Task: estimate the hybrid DFT (HSE06) result for Sr3Sb2P (space group P-62m, hexagonal).
Answer: mean atomic volume 34.3 A^3/atom

When VTe2 (C2/m) at ambient pressure is measured, the volume is 24.47 Å³/atom (diffraction).
Task: estimate the optPBE-vdW result for VTe2 (space group R3m, rhombohedral) (at 1.5 GPa).
Answer: mean atomic volume 25.4 A^3/atom

Experiment gives unstrained TaPd3 (I4/mmm) a volume of 15.01 Å³/atom (diffraction).
Q: What does DFT (r2SCAN) give for D022 TaPd3 (space group I4/mmm) (+1.6% uniaxial strain along [100])?
A: The mean atomic volume is 15.3 A^3/atom.

Task: estimate the EAM (force field) result for Au4Mo (space group I4/m, tetragonal).
Answer: mean atomic volume 17.2 A^3/atom

In the lab, unstrained C6H6S6 (P21/c) shows a volume of 13.81 Å³/atom (293 K, diffraction).
Q: What does r2SCAN+D4 give for C6H6S6 (space group P21/c, monoclinic) (ε_[010] = +2.4%, uniaxial)?
A: The mean atomic volume is 13.6 A^3/atom.

Task: estimate the DFT (PBEsol) result for ordered Ga0.25Al0.75P (space group Pmm2, orthorhombic).
Answer: mean atomic volume 20.4 A^3/atom

Task: estimate the PET-OMat-S (machine-learned potential) result for Al6Hf10N (space group P-31m, trigonal).
Answer: mean atomic volume 18.9 A^3/atom

Task: estimate the rev-vdW-DF2 result for HfZrTaSe6 (space group P3m1) (+0.5% biaxial strain in the (0001) plane).
Answer: mean atomic volume 24.0 A^3/atom

Task: estimate the SG4 result for Mg3Ag4Al (space group I4/mmm).
Answer: mean atomic volume 17.1 A^3/atom

Q: What does r2SCAN+rVV10 give for TaHf2Te6 (space group C2/m, monoclinic)?
A: The mean atomic volume is 29.5 A^3/atom.

Q: What does MACE-MPA-0 (machine-learned potential) give for Ag2Rh5Mn (space group I4/mmm, tetragonal) (remark: not the ground state)?
A: The mean atomic volume is 15.0 A^3/atom.

Task: estimate the SevenNet-l3i5 (machine-learned potential) result for TaBiSr2O6 (space group Fm-3m, cubic).
Answer: mean atomic volume 15.8 A^3/atom

Q: What does DFT (PBEsol) give for ordered Sr0.5Ca0.5Mg2Al2N4 (space group P1, triclinic) (+0.75% equibiaxial strain in (001))?
A: The mean atomic volume is 12.3 A^3/atom.

Task: estimate the hybrid DFT (HSE06) result for Al2Pd2La (space group P4/nmm, tetragonal) (+0.5% equibiaxial strain in (001)).
Answer: mean atomic volume 19.8 A^3/atom

In the lab, TaVO5 (Pnma) shows a volume of 16.19 Å³/atom (diffraction).
Q: What does DFT (r2SCAN) give for TaVO5 (space group Pmc21)?
A: The mean atomic volume is 15.4 A^3/atom.

Q: What does PET-OMat-S (machine-learned potential) give for Au2InLuBa2Te6 (space group C2/m, monoclinic)?
A: The mean atomic volume is 32.3 A^3/atom.

Q: What does DFT (PBEsol) give for Fe3Co3Ni4 (space group P3m1)?
A: The mean atomic volume is 10.6 A^3/atom.

Task: estimate the DFT (r2SCAN) result for Mo2TiWO8 (space group Cm, monoclinic).
Answer: mean atomic volume 12.5 A^3/atom

Q: What does DFT (r2SCAN) give for Ni5GeSi (space group P4/mmm, tetragonal) (+2% equibiaxial strain in (110))?
A: The mean atomic volume is 11.8 A^3/atom.

Measurements on unstrained Pt3Co (Pm-3m) find a volume of 14.06 Å³/atom (diffraction).
Task: estimate the DFT (r2SCAN) result for Pt3Co (space group Pm-3m, cubic) (ε_[110] = +0.75%, uniaxial).
Answer: mean atomic volume 14.5 A^3/atom

Task: estimate the MACE-MPA-0+D3(BJ) (machine-learned potential) result for ZrMnIrGe (space group F-43m).
Answer: mean atomic volume 15.4 A^3/atom

Experiment gives Mg4Ta2O9 (P-3c1) a volume of 10.82 Å³/atom (diffraction).
Task: estimate the MACE-MPA-0 (machine-learned potential) result for corundum-type Mg4Ta2O9 (space group P-3c1).
Answer: mean atomic volume 11.2 A^3/atom

Q: What does SevenNet-0 (machine-learned potential) give for CoRuMoNb (space group F-43m, cubic) (ε_[111] = -2.4%, uniaxial)?
A: The mean atomic volume is 14.6 A^3/atom.

Q: What does SevenNet-l3i5 (machine-learned potential) give for Cs3SF (space group Pm-3m, cubic)?
A: The mean atomic volume is 37.0 A^3/atom.

Task: estimate the DFT (r2SCAN) result for Heusler Co2TiGe.
Answer: mean atomic volume 12.2 A^3/atom

Q: What does DFT (PBEsol) give for SbTeO (space group I4/mmm, tetragonal)?
A: The mean atomic volume is 21.7 A^3/atom.

Q: What does rVV10 give for bcc Ar (at 6 GPa)?
A: The mean atomic volume is 24.3 A^3/atom.

Q: What does DFT (r2SCAN) give for GaMo2C MAX phase (ε_[11-20] = +0.75%, uniaxial)?
A: The mean atomic volume is 13.3 A^3/atom.

Q: What does DFT (r2SCAN) give for Pd5Si (space group Cmmm, orthorhombic)?
A: The mean atomic volume is 14.8 A^3/atom.

Task: estimate the PET-MAD-S 1.6 (machine-learned potential) result for NbLiTe2 (space group P63/mmc, hexagonal).
Answer: mean atomic volume 22.9 A^3/atom

Q: What does SevenNet-0 (machine-learned potential) give for Ta2ZrC3 (space group I4/mmm, tetragonal) (ε_[100] = +1.2%, uniaxial)?
A: The mean atomic volume is 11.9 A^3/atom.

Task: estimate the DFT (PBEsol) result for Cd2Ni3Pt3 (space group Pmmm, orthorhombic) (spin polarization neglected).
Answer: mean atomic volume 14.2 A^3/atom